Computed values

AgSbCl₆ in R3̄
functional: r2SCAN+rVV10
V/N: 25 Å³ per atom

Ba₄RbSb₃O in I4/mcm
functional: r2SCAN+rVV10
density ρ: 5.11 g cm⁻³
energy above the convex hull of competing phases: -29 meV per atom
cohesive energy Ec: 3.90 eV per atom

MgB₂O₄ in P2₁/c
functional: PBE0
magnetic moment: 0.0 μ_B/atom

Ag₂O in P3̄m1
functional: DFT (PBE)
density ρ: 8.72 g cm⁻³
energy above the convex hull of competing phases: 151 meV per atom
cohesive energy Ec: 2.66 eV per atom
Fermi-level density of states: 0.76 per eV per atom
lab value: Ag2O (Pn-3m): cohesive energy = 2.92 eV per atom (heats of formation); Ag2O (cubic, Pn-3m): density = 7.143 g/cm³ (289.8 K)

LuLaO₃ in R3̄
functional: r2SCANh
V/N: 15 Å³ per atom

ordered Cs₀.₅Rb₀.₅Br in R3̄m
functional: G₀W₀@r2SCAN, before the exciton
computed Eg (G0W0, no excitonic correction): 7.29 eV

NiNbB in Pnma
functional: r2SCAN meta-GGA
magnetic moment: 0.0 μ_B/atom

ScOBr in Pmmn
functional: DFT (PBE)
density ρ: 3.36 g cm⁻³
energy above the convex hull of competing phases: -40 meV per atom
cohesive energy Ec: 5.66 eV per atom

Au₃Sr₇ in P6₃mc
functional: DFT (PBE)
magnetic moment: 0.0 μ_B/atom

HfIBr₂ in Amm2
functional: HSEsol
computed band gap: 0.8 eV

GaLiGe in P6₃mc
functional: DFT (PBE)
V/N: 18 Å³ per atom
lab value: volume = 17.07 Å³/atom (diffraction)

Al₄Th₃ in Immm
functional: r2SCAN meta-GGA
formation enthalpy: -0.4 eV per atom

Mg₃H₂₁B₅ in Cc
functional: r2SCAN meta-GGA
computed direct band gap: 6.59 eV

TcCl₄ in Fdd2
functional: r2SCAN+rVV10
site magnetic moment (max.): 1.76 μ_B
saturation magnetization: 0.00 T
ferromagnetic stabilization energy relative to the lowest competing magnetic order: -43 meV per magnetic atom

AlRhY in Pnma
functional: DFT (PBE)
formation enthalpy: -0.9 eV per atom

ZnCs₂GeO₄ in Pc, non-spin-polarized
functional: r2SCAN+U
formation enthalpy: -1.9 eV per atom

HgS in P6₂22
functional: DFT (PBE)
formation enthalpy: -0.1 eV per atom
lab value: HgS (α (cinnabar), P3121): formation enthalpy = -58.2 kJ/mol (298 K)

Li₃Ge₂Si₄N₉ in P1
functional: r2SCAN meta-GGA
compression modulus: 157 GPa

Ni2NbAl in Fm-3m, (110) surface, no spin
functional: r2SCAN meta-GGA
WF: 4.3 eV

CsPF₆ in R3̄
functional: r2SCAN0
formation enthalpy: -3.1 eV per atom
lab value: CsPF6 (Fm-3m): formation enthalpy = -2379 kJ/mol (298 K)

OsLa₃I₃ in P2₁/m
functional: DFT (PBE)
computed band gap: 0.1 eV

Ni₂Mn₂Sb in P3m1
functional: r2SCAN meta-GGA
density ρ: 7.59 g cm⁻³
energy above the convex hull of competing phases: 100 meV per atom
cohesive energy Ec: 3.91 eV per atom
Fermi-level density of states: 0.22 per eV per atom

MnBeF₃ in Pm3̄m
functional: r2SCAN+U
magnetic moment: 0.0 μ_B/atom

Re₂WB in Cmcm
functional: r2SCAN meta-GGA
shear modulus G: 192.5 GPa
elastic modulus: 494 GPa

Ag2Sr8Se9 in R-3m
functional: DFT (PBE)
density ρ: 4.80 g cm⁻³
energy above the convex hull of competing phases: -3 meV per atom
cohesive energy Ec: 3.94 eV per atom

Au₂CuO₄ in P4/m
functional: r2SCAN meta-GGA
density ρ: 8.30 g cm⁻³
energy above the convex hull of competing phases: 35 meV per atom
cohesive energy Ec: 3.45 eV per atom

Zn₃Na₂CsAs₃ in P6₃/mcm
functional: HSE06 hybrid DFT
computed band gap: 0.9 eV

alpha-V₂O₅
functional: r2SCAN+D3
magnetic moment: 0.0 μ_B/atom

BiSeI in Pnma
functional: HSE06 hybrid DFT
computed band gap: 2.2 eV
lab value: band gap = 1.31 eV (single crystal, optical measurement)

Sr2NiRhO6 in Fm-3m
functional: r2SCAN meta-GGA
computed band gap: 0.2 eV

LiBr₃ in C2/m
functional: r2SCAN+rVV10
density ρ: 3.85 g cm⁻³
cohesive energy Ec: 2.35 eV per atom

FeAsTe in P21/c
functional: HSE06 hybrid DFT
computed band gap: 0.1 eV